Task: estimate the DFT-r2SCAN result for SrY₃Pd₄ (Cm, #8).
Answer: calculated band gap 0.00 eV

Q: What does DFT-r2SCAN give for the (100) facet of zinc telluride (ZnTe) (P4₂/mnm, #136) (14.8 Å thick layer)?
A: The calculated smallest direct gap is 2.105 eV.
Experimentally, bulk ZnTe (F-43m) has a band gap of 2.3 eV (bulk).

Q: What does r2SCAN+SOC give for a substitutional Al impurity at the Ge site (Al_Ge) (site 2 of 2) in Y₂Ge (P31m, #157) (site fraction 1/9) (remark: doubtful: it includes the strain energy of another functional's geometry)?
A: The substitution energy is 1.36 eV.

Q: What does DFT-PBEsol give for the (010) facet of barium disilicide (BaSi₂) (C2/m, #12) (4.2 Å thick layer)?
A: The calculated band gap is 0.00 eV.
Measurements on bulk BaSi2 (Pnma) find a band gap of 1.24 eV (diffuse reflectance).

Task: estimate the DFT-PBEsol result for the (100) surface of Fe4Pd4Ni (I4/mmm) (8.0 Å film).
Answer: net moment 1.53 μB per atom

Task: estimate the DFT-HSE06 result for CaFeO₂Cl (C2/m, #12).
Answer: largest spin moment on one atom 4.176 μB

Task: estimate the DFT-r2SCAN result for the (110) facet of Rb₂AcOsO₆ (Fm3̄m, #225) (12.3 Å thick layer).
Answer: density of states within about 0.2 eV of the Fermi level 0.556 states/eV per atom

Q: What does DFT-HSE06 give for W9Mo2Si16 (P1) (far pair)?
A: The calculated gap between filled and empty levels is 0.000 eV.